[DFT-PBE] trigonal Sn2CuAu(11-20) surface in P-3m1, 4.3 Å film: average distance from each atom to its closest neighbor = 2.641 Å, vertical distance between the film's topmost and bottommost nuclei = 2.409 Å, shortest interatomic distance = 2.632 Å
[DFT-HSE06] zinc-blende TiC in F-43m: calculated largest eigenvalue gap in the neighborhood of the Fermi level = 1.095 eV, calculated HOMO-LUMO gap = 1.095 eV
[revTPSS] cubic SnOS(001) surface in P213, 11.5 Å film: calculated E_g = 1.2 eV
[DFT-PBEsol] R8 Si, point defect H_i^{×}, 32-atom cell (remark: doubtful): net spin magnetization integrated over the cell = 0.156 Bohr magnetons, highest spin moment of any atom = 0.003 Bohr magnetons
[DFT-PBEsol] hexagonal VN in P63/mmc, point defect O_N, 25% O: density of states within about 0.4 eV of the Fermi energy = 0.533 states/eV per atom
[HSE06@PBE] CuPt-ordered Ga2PAs in R3m: calculated largest eigenvalue gap in the neighborhood of the Fermi level = 1.796 eV, calculated HOMO-LUMO gap = 1.796 eV; vs measured: Ga2PAs (alloy, F-43m): band gap 2.0 eV (300 K)
[PBE+D3(BJ)] Ga2SeS in P63mc, Cl substituting for S, under -1.5% of biaxial strain in the (0001) plane, 12.5% Cl (remark: doubtful: the moment doesn't fit the electron count, so bands are partly filled on this k-mesh): net spin magnetization integrated over the cell = 0.778 Bohr magnetons, highest spin moment of any atom = 0.042 Bohr magnetons
[HSE06@PBE] monoclinic AlGaInN3(001) surface in P21, 4.9 Å film: electron affinity (EA) = 4.3 eV
[DFT-PBE] monoclinic ordered W0.25Mo0.75S2 in Cm, sheet, 2 layers: m_h* (harmonic average over directions) = 1.014 mₑ
[DFT-PBEsol] rhombohedral ordered Cd0.25Hg0.75Se0.125S0.125Te0.75 in R3m: volume = 33 Å^3/atom
[WC] rhombohedral ordered Mg0.2Zn0.8Te(11-20) surface in R3m, 4.3 Å film: electron affinity (EA) = 3.2 eV
[DFT (LDA)] trigonal Ca2NCl in P-3m1, point defect S_N, 1 in 9 (remark: doubtful): net spin magnetization integrated over the cell = 0.015 Bohr magnetons, highest spin moment of any atom = 0.001 Bohr magnetons
[AM05] scheelite WCaO4, point defect H_i^{×}, 24-atom cell: net spin magnetization integrated over the cell = 1 Bohr magnetons, highest spin moment of any atom = 0.753 Bohr magnetons
[DFT-r2SCAN] monoclinic ordered Sn0.5Ge2.5N4 in Pm, point defect Cu_i^{×}, 28-atom cell, from the pure elements: defect formation enthalpy ΔH_f = 2.5 eV
[DFT-PBEsol] Hf6C5N in C2/m, Zr substituting for Hf (next to 5 C and 1 N), 8.33% Zr: unit-cell parameter a = 16.89 Å, b-axis lattice constant = 3.253 Å, lattice parameter c = 5.630 Å, average of the 6 shortest interatomic distances from the doping site = 2.310 Å, per-atom volume change ΔV/V_0 = 0.325 %
[DFT (LDA)] perovskite MnCaO3(100) surface in Pnma, 8.0 Å film (remark: not the ground state): valence band maximum below the vacuum level = 5.8 eV
[HSE06@PBE] WMoO6 in Pmn21, sheet, 1 layer: calculated min. direct gap = 3.708 eV
[DFT-PBE] monoclinic ordered RuSbTe0.5S0.5 in P21 (remark: without LO-TO splitting): highest phonon wavenumber at q = 0 (without LO–TO splitting) = 335 1/cm
[DFT-PBE] trigonal YAlO3 in P3m1, point defect N_O (next to 1 Al), 8.33% N: net spin magnetization integrated over the cell = 1 Bohr magnetons, highest spin moment of any atom = 0.506 Bohr magnetons
[EAM (force field)] monoclinic Cu2Ni5Co in Pm: arithmetic mean of the Voigt and Reuss shear moduli = 77.87 GPa, E_Hill = 201.5 GPa, maximum phonon frequency at Γ (simulation cell) = 314.1 1/cm, enthalpy of mixing ΔH_mix from the R-3m end members Ni3Cu and Co3Cu = 0.459 meV/atom
[DFT-r2SCAN] monoclinic Mo2VGeSi5(010) surface in Cm, 4.5 Å film: calculated E_g = 0.0 eV
[DFT (LDA)] Ni, (0001) film, about 8 Å thick, with Fe for the outermost Ni: average distance from each atom to its closest neighbor = 2.415 Å, separation of the outermost nuclei along the surface normal = 5.966 Å, nearest-neighbour separation between a substitutional atom and the host film = 2.415 Å
[PET-OMAD-S (machine-learned potential)] rhombohedral SnIn3Au2(11-20) surface in R3m, 9.3 Å film: surface energy per unit area = 0.6 J/m^2
[DFT-PBE] orthorhombic Mo2Ta3C5 in Immm: density of states within about 0.4 eV of the Fermi energy = 0.458 states/eV per atom